| formula | space group | case | method | mean atomic volume [Å^3/atom] | experiment |
|---|---|---|---|---|---|
| Rb2MgIBr3 | Immm | at 4.5 GPa | PET-MAD-S 1.6+D3(BJ) (machine-learned potential) | 31 | - |
| AuCu$_5$Co$_4$Hf$_6$ | Amm2, No. 38 | -0.8% uniaxial deformation along [001] | DFT-PBEsol | 15 | - |
| PbTiBa$_2$O$_6$ | P4/mmm, No. 123 | - | MACE-MPA-0 (machine-learned potential) | 15 | - |
| Zr$_3$HfSiC$_2$ | Cmcm, No. 63 | - | hybrid DFT (HSE06) | 16 | - |
| 2H-TaS2 | P63/mmc | - | r2SCAN+D3(BJ) | 19 | volume 19.18 Å³/atom (diffraction) |
| Pb$_4$CdS$_5$ | I4/mmm, No. 139 | -2% uniaxial deformation along [100] | hybrid DFT (HSE06) | 25 | - |
| NaAs$_3$O$_4$I$_2$ | Amm2, No. 38 | at 4 gigapascals | DFT (r2SCAN) | 16 | - |
| LaCsSi$_2$O$_6$ | P4/mmm, No. 123 | - | DFT-PBEsol | 11 | - |